Calculated properties

## cubic Mo (Im-3m, No. 229), (110) surface, 4.5 Å thick film
GGA-PBE results
mean distance to the nearest neighbour: 2.556 Å
distance between the film's outermost nuclei: 2.010 Å
shortest distance between two atoms: 2.556 Å

## rhombohedral SnTe (R-3m, No. 166), freestanding sheet, 1L
rev-vdW-DF2 results
cleavage energy: 0.28 J/m2

## Si2SnGe (P-4m2)
HSE results
remark: doubtful: it includes the strain energy of another functional's geometry
energy of mixing from SiGe and SiSn in the F-43m structure: 41.32 meV/atom

## zinc-blende CdO, (110) surface, 3.6 Å thick film
GGA-PBEsol results
ionization energy: 5.76 eV

## trigonal ScGeBi3Te7 (P3m1, No. 156), neutral Te vacancy (site 4 of 7), 36-atom simulation cell
r2SCAN+rVV10 results
mean outward shift of the defect site's first shell of neighbours: -0.242 Å
largest shift of a host atom: 0.251 Å

## orthorhombic NiMnP (Pnma, No. 62), (010) surface, 3.4 Å thick film
GGA-PBE results
mean distance to the nearest neighbour: 2.292 Å
distance between the film's outermost nuclei: 1.994 Å
shortest distance between two atoms: 2.261 Å

## BiAsSeTe2, sheet
r²SCAN results
formation energy: -0.12 eV/atom

## Mg7ZnO8 (Cmmm), N substituting for O (site 2 of 4), 1 in 16
HSE results
computed widest gap near the Fermi level: 3.692 eV
computed gap between filled and empty levels: 1.538 eV
net spin moment of the cell: 1 μB
largest spin moment on one atom: 0.392 μB

## GeSb2S2Te2, neutral Te-on-S antisite (3-fold site) in a sheet, 28-atom cell
PBE+D3(BJ) results
remark: doubtful
electron affinity: 4.93 eV

## Re2C (P63/mmc)
GGA-PBEsol results
computed band gap: 0.00 eV

## Co2Ni2AlIn3 (I4mm)
GGA-PBEsol results
volume: 14.0 Å³/atom

## rhombohedral WZrCu2O6 (R-3, No. 148)
GGA-PBEsol results
elastic constant C33: 254.3 GPa
elastic constant C44: 62.19 GPa
Poisson's ratio (Hill average): 0.394
longitudinal speed of sound in a polycrystal: 6.230 km/s
transverse speed of sound in a polycrystal: 2.607 km/s
elastic Debye temperature: 393.0 K

## Ga2NAs, (11-20) film, about 7 Å thick (on the ordered crystal's own axes)
WC results
electron affinity: 4.30 eV

## orthorhombic Cu3Ni2 (Immm, No. 71)
PET-OMat-S (machine-learned potential) results
remark: without LO-TO splitting
highest zone-center phonon frequency: 257 cm-1

## BN (P-6m2), sheet, 4 layers
LDA results
computed band gap: 4.18 eV
experiment: BN (P-6m2): optical gap 5.83 eV (film, 1 layer, UV-vis absorption)

## Hf2NbC3 (Immm)
GGA-PBE results
remark: doubtful: it includes the strain energy of another functional's geometry
energy of mixing from HfC and NbC in the Fm-3m structure: -14.21 meV/atom

## Si4Ge3C (P-43m)
MACE-MPA-0 (machine-learned potential) results
highest zone-centre vibration of the computed cell: 436.7 cm⁻¹
energy of mixing from SiGe and SiC in the F-43m structure: 259.0 meV/atom

## NaLiSi4N6 (Cm)
GGA-PBEsol results
formation energy: -1.23 eV/atom

## hexagonal MgLi7 (P-6m2, No. 187), neutral interstitial H, 48-atom simulation cell
GGA-PBE results
density of states within about 0.4 eV of the Fermi level: 0.433 states/eV per atom

## Mo2Co2Ni (I4/mmm), (110) surface, 7.4 Å film
GGA-PBEsol results
surface energy: 2.99 J/m2

## Pd2Pt4Ge3 (Amm2), (010) surface, 11.5 Å film
PET-OMat-S (machine-learned potential) results
surface energy: 1.20 J/m2

## trigonal NbVSe2S2 (P3m1, No. 156), As at the Se position (next to 3 Nb), sublattice concentration 1/8
rev-vdW-DF2 results
lattice constant a: 3.341 Å
lattice constant c: 11.91 Å
mean distance from the doped site to its 3 nearest neighbours: 2.624 Å
change in volume per atom: -0.925 %

## orthorhombic Mo2WTa (Cmm2, No. 35), (010) surface, 11.4 Å thick film
LDA results
remark: doubtful: it includes the strain energy of another functional's geometry
surface energy: 3.40 J/m2

## gamma-MoC (P-6m2)
r²SCAN results
lattice constant a: 2.910 Å
lattice constant c: 2.818 Å
experiment: a = 2.9, c = 2.81 Å (simple hexagonal)

## monoclinic ordered TiSi0.5Ge0.5 (C2/m, No. 12)
r²SCAN results
density of states within about 0.2 eV of the Fermi level: 0.483 states/eV per atom

## WTiN2 (P-3m1)
SevenNet-l3i5 (machine-learned potential) results
volume: 10.1 Å³/atom

## CuAl2 (P-3m1), Mn substituting for Cu, 1 in 9
GGA-PBEsol results
lattice constant a: 2.826 Å
lattice constant c: 6.208 Å
mean distance from the doped site to its 12 nearest neighbours: 2.692 Å
change in volume per atom: -0.429 %

## tetragonal ordered K2Se0.5S0.5 (P4/mmm, No. 123)
PET-OMat-S+D3(BJ) (machine-learned potential) results
bulk modulus: 20 GPa

## zinc-blende CdSe (F-43m)
r2SCAN+D3(BJ) results
volume: 28.3 Å³/atom
experiment: CdSe (P63mc): volume 28.05 Å³/atom (diffraction)

## hexagonal InS (P-6m2, No. 187), freestanding sheet, 2-layer slab
LDA results
electron affinity: 4.86 eV

## AlBNP (P3m1), neutral B-on-P antisite, 36-atom cell
PBE+D3(BJ) results
mean outward shift of the defect site's first shell of neighbours: -0.129 Å
largest shift of a host atom: 0.129 Å

## TiO2(B) (C2/m, No. 12), (001) surface, 12.5 Å thick film
r²SCAN results
electron affinity: 4.26 eV
experiment: TiO2 (phase not stated): electron affinity 3.9 eV